First-principles data

Within GGA-PBEsol, Ba2ZnWS6 in Fm-3m is found to have an enthalpy of formation of -1.1 eV/atom.
Within r2SCAN+D3(BJ)-ATM, C in Fd-3m (+1.12% shear, axes [001] and [110]) (remark: without LO-TO splitting) is found to have a top zone-centre optical mode of 1343 cm⁻¹. Measurements on unstrained C (diamond, Fd-3m) find a highest zone-centre phonon of 1333 cm⁻¹ (single crystal, confocal micro-Raman).